DFT results

According to r2SCAN, rhombohedral Sc4Zn3Sn (space group #166) has a shear modulus μ of 42.4 GPa, a Young's modulus of 108 GPa, a Poisson's ratio ν of 0.27, a calculated density of 5.28 g/cm3, a bulk modulus of 79.5 GPa and a universal elastic anisotropy index of 2.5.
According to r2SCAN, hexagonal Ca6GaSn2 (space group #189) has a shear modulus μ of 25.6 GPa, a Young's modulus of 61.7 GPa, a Poisson's ratio ν of 0.21, a calculated density of 3.22 g/cm3, a bulk modulus of 35.1 GPa and a universal elastic anisotropy index of 0.08.
At the r2SCAN+rVV10 level, hexagonal Ba2CuAuSb2 (space group #187) shows a shear modulus μ of 31.6 GPa, a Young's modulus of 78.9 GPa, a Poisson's ratio ν of 0.25, a calculated density of 7.23 g/cm3, a bulk modulus of 50.1 GPa and a universal elastic anisotropy index of 0.20.
At the r2SCAN level, tetragonal Cu2ZnTiS4 (space group #121) shows a shear modulus μ of 23.8 GPa, a Young's modulus of 65.2 GPa, a Poisson's ratio ν of 0.37, a calculated density of 4.06 g/cm3, a bulk modulus of 84.1 GPa and a universal elastic anisotropy index of 0.60.
According to r2SCAN+rVV10, tetragonal BaMgBiF (space group #129) has a shear modulus μ of 25.5 GPa, a Young's modulus of 63.5 GPa, a Poisson's ratio ν of 0.25, a calculated density of 6.12 g/cm3, a bulk modulus of 40.6 GPa and a universal elastic anisotropy index of 0.80.
According to r2SCAN, monoclinic BaGaN (space group #12) has a shear modulus μ of 29.4 GPa, a Young's modulus of 72.9 GPa, a Poisson's ratio ν of 0.24, a calculated density of 5.20 g/cm3, a bulk modulus of 46.8 GPa and a universal elastic anisotropy index of 0.30.
At the r2SCAN level, LiAlSi (space group F-43m) shows a shear modulus μ of 61.3 GPa, a Young's modulus of 141 GPa, a Poisson's ratio ν of 0.15, a calculated density of 1.99 g/cm3, a bulk modulus of 67.3 GPa and a universal elastic anisotropy index of 0.04.
At the r2SCAN+rVV10 level, C2S2Cl4 (space group P21/c) shows a shear modulus μ of 6.0 GPa, a Young's modulus of 15.3 GPa, a Poisson's ratio ν of 0.28, a calculated density of 2.23 g/cm3, a bulk modulus of 11.2 GPa and a universal elastic anisotropy index of 2.4.
At the r2SCAN level, ZnMn2S4 (space group Fd-3m) shows a shear modulus μ of 17.3 GPa, a Young's modulus of 48.4 GPa, a Poisson's ratio ν of 0.40, a calculated density of 3.90 g/cm3, a bulk modulus of 83.2 GPa and a universal elastic anisotropy index of 16.
According to r2SCAN, V3Al (space group P4/mmm) has a shear modulus μ of 87.9 GPa, a Young's modulus of 218 GPa, a Poisson's ratio ν of 0.24, a calculated density of 5.27 g/cm3, a bulk modulus of 138 GPa and a universal elastic anisotropy index of 0.16.
According to r2SCAN, orthorhombic Mg2Ir3Si (space group #65) has a shear modulus μ of 113 GPa, a Young's modulus of 283 GPa, a Poisson's ratio ν of 0.25, a calculated density of 13 g/cm3, a bulk modulus of 190 GPa and a universal elastic anisotropy index of 0.09.
At the r2SCAN level, Ca2YNi4Ga2 (space group C2/m) shows a shear modulus μ of 29.0 GPa, a Young's modulus of 77.6 GPa, a Poisson's ratio ν of 0.34, a calculated density of 5.57 g/cm3, a bulk modulus of 78.3 GPa and a universal elastic anisotropy index of 1.2.
At the r2SCAN level, tetragonal MgRh4Sn3 (space group #139) shows a shear modulus μ of 51.9 GPa, a Young's modulus of 140 GPa, a Poisson's ratio ν of 0.35, a calculated density of 10.1 g/cm3, a bulk modulus of 159 GPa and a universal elastic anisotropy index of 0.59.
At the r2SCAN level, MgRh3C (space group Pm-3m) shows a shear modulus μ of 103 GPa, a Young's modulus of 268 GPa, a Poisson's ratio ν of 0.30, a calculated density of 8.72 g/cm3, a bulk modulus of 218 GPa and a universal elastic anisotropy index of 0.31.
According to r2SCAN+rVV10, Tb5Br8 (space group C2/m) has a shear modulus μ of 14.8 GPa, a Young's modulus of 37.3 GPa, a Poisson's ratio ν of 0.26, a calculated density of 6.04 g/cm3, a bulk modulus of 25.2 GPa and a universal elastic anisotropy index of 0.42.
According to r2SCAN, Ba6Pt2AuN (space group R3) has a shear modulus μ of 10.4 GPa, a Young's modulus of 27.8 GPa, a Poisson's ratio ν of 0.34, a calculated density of 6.44 g/cm3, a bulk modulus of 29.4 GPa and a universal elastic anisotropy index of 0.68.
According to r2SCAN, tetragonal Ba2PdO2F2 (space group #139) has a shear modulus μ of 39.7 GPa, a Young's modulus of 104 GPa, a Poisson's ratio ν of 0.31, a calculated density of 6.18 g/cm3, a bulk modulus of 88.8 GPa and a universal elastic anisotropy index of 0.16.
At the r2SCAN level, La2YSi2 (space group P4/mbm) shows a shear modulus μ of 45.3 GPa, a Young's modulus of 111 GPa, a Poisson's ratio ν of 0.23, a calculated density of 5.19 g/cm3, a bulk modulus of 67.4 GPa and a universal elastic anisotropy index of 0.21.
At the r2SCAN level, tetragonal VCoPt2 (space group #123) shows a shear modulus μ of 126 GPa, a Young's modulus of 318 GPa, a Poisson's ratio ν of 0.26, a calculated density of 15.1 g/cm3, a bulk modulus of 218 GPa and a universal elastic anisotropy index of 0.57.
At the r2SCAN level, Ni12AlSi3 (space group P4/mmm) shows a shear modulus μ of 117 GPa, a Young's modulus of 301 GPa, a Poisson's ratio ν of 0.28, a calculated density of 8.03 g/cm3, a bulk modulus of 230 GPa and a universal elastic anisotropy index of 0.38.
According to r2SCAN+rVV10, orthorhombic Sr2YGaTe5 (space group #36) has a shear modulus μ of 19.6 GPa, a Young's modulus of 49.7 GPa, a Poisson's ratio ν of 0.27, a calculated density of 5.44 g/cm3, a bulk modulus of 35.0 GPa and a universal elastic anisotropy index of 0.68.
As measured, V2AlC (211 MAX phase, P63/mmc) has a Poisson's ratio of 0.2 and a density of 4.82 g/cm³ (theoretical density from lattice parameters). As measured, V2AlC (MAX phase, P63/mmc) has a bulk modulus of 201 GPa. As measured, V2AlC (P63/mmc) has a shear modulus of 116 GPa (polycrystal, ultrasonic speeds of sound) and a Young's modulus of 277 GPa (polycrystal, sound velocity). According to r2SCAN, rhombohedral V2AlC (space group #160) has a shear modulus μ of 136 GPa, a Young's modulus of 328 GPa, a Poisson's ratio ν of 0.21, a calculated density of 4.94 g/cm3, a bulk modulus of 186 GPa and a universal elastic anisotropy index of 0.12.
At the r2SCAN+rVV10 level, tetragonal AgIn2AsTe2 (space group #119) shows a shear modulus μ of 16.7 GPa, a Young's modulus of 45.0 GPa, a Poisson's ratio ν of 0.35, a calculated density of 5.85 g/cm3, a bulk modulus of 49.3 GPa and a universal elastic anisotropy index of 0.68.
Experiment gives CeIrIn5 (P4/mmm) a bulk modulus of 87.6 GPa (tetragonal HoCoGa5 type, powder, 295 K, high-pressure x-ray diffraction). At the r2SCAN level, CeIrIn5 (space group P4/mmm) shows a shear modulus μ of 46.0 GPa, a Young's modulus of 115 GPa, a Poisson's ratio ν of 0.25, a calculated density of 9.09 g/cm3, a bulk modulus of 78.4 GPa and a universal elastic anisotropy index of 0.08.
According to r2SCAN, Sr2CaMg3 (space group P4/mmm) has a shear modulus μ of 12.5 GPa, a Young's modulus of 31.7 GPa, a Poisson's ratio ν of 0.26, a calculated density of 2.27 g/cm3, a bulk modulus of 22.3 GPa and a universal elastic anisotropy index of 3.2.
According to r2SCAN, tetragonal Zr4FeAu (space group #124) has a shear modulus μ of 28.9 GPa, a Young's modulus of 79.7 GPa, a Poisson's ratio ν of 0.38, a calculated density of 8.46 g/cm3, a bulk modulus of 109 GPa and a universal elastic anisotropy index of 1.1.
At the r2SCAN level, tetragonal Mg3HfPt12 (space group #123) shows a shear modulus μ of 93.6 GPa, a Young's modulus of 245 GPa, a Poisson's ratio ν of 0.31, a calculated density of 17.5 g/cm3, a bulk modulus of 216 GPa and a universal elastic anisotropy index of 0.40.
At the r2SCAN+rVV10 level, cubic Sr19In8N7 (space group #225) shows a shear modulus μ of 26.8 GPa, a Young's modulus of 66.3 GPa, a Poisson's ratio ν of 0.23, a calculated density of 4.73 g/cm3, a bulk modulus of 41.7 GPa and a universal elastic anisotropy index of 0.00.
At the r2SCAN+U level, orthorhombic CoFeSb4O12 (space group #65) shows a shear modulus μ of 98.5 GPa, a Young's modulus of 253 GPa, a Poisson's ratio ν of 0.29, a calculated density of 6.43 g/cm3, a bulk modulus of 195 GPa and a universal elastic anisotropy index of 1.2.
According to r2SCAN, monoclinic La3Pd2Ge4 (space group #12) has a shear modulus μ of 38.4 GPa, a Young's modulus of 100 GPa, a Poisson's ratio ν of 0.30, a calculated density of 7.28 g/cm3, a bulk modulus of 82.5 GPa and a universal elastic anisotropy index of 0.29.
At the r2SCAN level, cubic AgPd2O4 (space group #227) shows a shear modulus μ of 13.6 GPa, a Young's modulus of 39.6 GPa, a Poisson's ratio ν of 0.46, a calculated density of 7.20 g/cm3, a bulk modulus of 150 GPa and a universal elastic anisotropy index of 3.0.
As measured, Zr (P63/mmc) has a shear modulus of 37.5 GPa (298 K, ultrasonic sound velocities), a Young's modulus of 94 GPa (commercially pure), a density of 6500 kg/m³, or 6.5 g/cm³ (343 K) and a bulk modulus of 93.1 GPa (298 K, ultrasonic sound velocities). As measured, Zr (α, P63/mmc) has a Poisson's ratio of 0.35. At the r2SCAN level, face-centered cubic Zr shows a shear modulus μ of 33.3 GPa, a Young's modulus of 88.8 GPa, a Poisson's ratio ν of 0.33, a calculated density of 6.49 g/cm3, a bulk modulus of 89.5 GPa and a universal elastic anisotropy index of 1.5.